First-principles data

ordered TiMoS₂.₅Te₁.₅ in P3m1, uniaxially strained by +1.5% along [11̄00] by rVV10 -> volume 22 A^3/atom
ordered In₀.₅Al₀.₅P in P3m1, biaxial ε_∥ = -1.5%, (0001) plane by LDA -> volume 22 A^3/atom
bridgmanite (MgSiO₃) by rigid-ion Morse (force field) -> volume 9 A^3/atom; vs experimental value: volume 8.13 Å³/atom (diffraction)
As₂OSeS in P1 by HSE06 (remark: doubtful: the cells may differ in a second way, such as a distortion that only some of them made, so their differences needn't come from the stated change) -> volume 24 A^3/atom
La₂CSe in P6₃/mmc by PET-OMAD-S (machine-learned potential) -> volume 24 A^3/atom
B4N2PAs in P3m1 by PET-OMat-S (machine-learned potential) -> volume 9 A^3/atom
In₄Al₃NP₆ in R3m by r2SCAN+rVV10 -> volume 22 A^3/atom
TiPt₆Pd in P4/mmm, biaxial ε_∥ = +1%, (001) plane by PBEsol -> volume 15 A^3/atom
ZrCuPdAl in F4̄3m by PBEsol -> volume 16 A^3/atom
ordered Al₁.₅Ga₀.₅PN in I4/mmm by PET-OMAD-S (machine-learned potential) -> volume 13 A^3/atom
BiSbGeO₅ in Cm, uniaxially strained by +1.6% along [001] by PBEsol -> volume 14 A^3/atom
TiIrCoGe in I4̄m2 by r2SCAN -> volume 13 A^3/atom
MgZrIrTl in F-43m by SG4 -> volume 18 A^3/atom
Cu₂In in Cmcm, P = 2 GPa by HSE06 -> volume 15 A^3/atom
BiInO₃ in Pnma by HSE06 -> volume 14 A^3/atom; vs experimental value: volume 13.99 Å³/atom (diffraction)
PdPtS₄Cl₄ in P1̄ by r2SCAN+D3(BJ) -> volume 21 A^3/atom
SrSn5 in P6/mmm by LDA -> volume 27 A^3/atom
ordered In₀.₂Al₀.₈Sb₀.₂As₀.₈ in Imm2, P = 6 GPa by PBEsol -> volume 23 A^3/atom
β-SrGeP₂O₈ by SevenNet-0 (machine-learned potential) -> volume 13 A^3/atom; vs experimental value: SrGeP2O8 (C2/c): volume 12.17 Å³/atom (293 K, diffraction)
PbSnSSe in P2/m, -1.6% biaxial strain in the (010) plane by r2SCAN -> volume 27 A^3/atom
FeB in Cmcm by HSE06 (remark: doubtful: the run may have ended in a false, metastable or unconverged electronic or spin state) -> volume 9 A^3/atom; vs experimental value: FeB (Pnma): volume 8.23 Å³/atom (300 K, diffraction)
Al₄Se₃S₂ in C2/m by LDA -> volume 19 A^3/atom
GdPdSb in F-43m by PBEsol -> volume 23 A^3/atom
PtTe2 in P-3m1 by PBEsol -> volume 24 A^3/atom; vs experimental value: volume 24.43 Å³/atom (diffraction)
Li₂CdGeSe₂S₂ in P1 by r2SCAN -> volume 23 A^3/atom
MgIn₈ in I4/mmm by LDA -> volume 24 A^3/atom
Ca4SnPbTe6 in C2/m by HSE06 -> volume 33 A^3/atom
Rb2CdO2 in Ibam by r2SCAN+D3(BJ) -> volume 21 A^3/atom
Mg₃NbSbO₈ in R3m by PBEsol -> volume 12 A^3/atom
In2HfCl2Br4 in C2/m by rev-vdW-DF2 -> volume 30 A^3/atom
Ge₃Si₂C in I4̄m2, biaxial ε_∥ = +0.5%, (001) plane by PET-MAD-S 1.6 (machine-learned potential) -> volume 18 A^3/atom
Ba2NH in P-3m1 by r2SCAN -> volume 23 A^3/atom; vs experimental value: Ba2NH (R-3m): volume 23.97 Å³/atom (293 K, diffraction)